Computed values

We ran DFT-PBEsol on ordered SnS0.5Se0.5 in #123 (on the lattice of Pb2SSe) and found that its G_VRH is 27.06 GPa, its modulus of elasticity (Hill average) is 66.55 GPa, its single-crystal elastic constant C11 is 76.94 GPa, its single-crystal elastic constant C12 is 38.99 GPa, its single-crystal elastic constant C13 is 8.03 GPa and its single-crystal elastic constant C33 is 105.5 GPa.
We ran rev-vdW-DF2 on PbSnPF in #38 and found that its V/N is 23 Å3/atom.
When rutile TiO2 in P42/mnm is calculated with DFT (LDA), the calculated minimum vertical band gap is 1.776 eV. When it is measured, the smallest direct gap is 3.2 eV (rutile).
We ran HSEsol on wurtzite InSb in #186 (+2% biaxial strain in the (0001) plane, other dimensions held) and found that its calculated band gap is 0.0 eV. In experiments on unstrained InSb (sphalerite, F-43m), the band gap is 0.17 eV (300 K, direct).
When cubic perovskite CsCdF3 (-1.6% biaxial strain in the (001) plane) is calculated with PW91, the me* is 0.41 m₀.
When Pb2SnZr3O9 in #164 is calculated with RPBE (remark: doubtful: it includes the strain energy of another functional's geometry), the ΔEf is -2.3 eV atom⁻¹.
When a two-dimensional crystal of ZrSnTe4 (+0.8% biaxial strain in its plane) is calculated with DFT-PBE, the work function φ is 5.3 eV.
We ran DFT-PBEsol on NbW2Si6 in #21 and found that its mean density of states in a window of roughly ±0.2 eV centred on EF is 0.254 states/eV per atom.
We ran HSE06@PBE on Ga2Al2SbAs3 in #8 (+1.5% biaxial strain in the (010) plane) and found that its calculated band gap is 0.9 eV.
We ran SevenNet-0 (machine-learned potential) on TiMoC in P3m1 and found that its G_VRH is 91.13 GPa, its modulus of elasticity (Hill average) is 237.7 GPa, its single-crystal elastic constant C11 is 330.9 GPa, its single-crystal elastic constant C12 is 118.7 GPa, its single-crystal elastic constant C13 is 141.2 GPa and its single-crystal elastic constant C33 is 363.4 GPa.
We ran SevenNet-l3i5 (machine-learned potential) on ScBi2AlO6 in #146 (+1% biaxial strain in the (0001) plane) and found that its V/N is 13 Å3/atom.
When ordered SnS1.25Se0.75 in #8 (+1.6% uniaxial strain along [100], other dimensions held) is calculated with DFT-PBEsol, the calculated minimum vertical band gap is 0.477 eV. As measured, unstrained SnS1.25Se0.75 (alloy, P-3m1) has an optical gap of 1.71 eV (300 K, piezoreflectance).
We ran DFT-PBE on a two-dimensional crystal of ZrSSe and found that its ionization energy is 5.8 eV.
We ran PW91 on PbZrO3 in Pnma (remark: doubtful: it includes the strain energy of another functional's geometry) and found that its ΔEf is -2.5 eV atom⁻¹.
We ran DFT-PBEsol on CuTaS3 in #62 (-2% biaxial strain in the (001) plane) and found that its a is 9.202 Å, its length of lattice vector b is 3.404 Å, its c is 11.90 Å, its theoretical density is 6.068 g/cm3, its mean nearest-neighbour (NN) spacing is 2.263 Å and its minimum first-shell coordination distance d_min of Ta is 2.300 Å. Experiment gives CuTaS3 (Pnma) a = 9.49, b = 3.53, c = 11.82 Å (diffraction, on the paper's own axes).
We ran DFT-PBEsol on Rb4CdAsP in #160 and found that its V/N is 40 Å3/atom.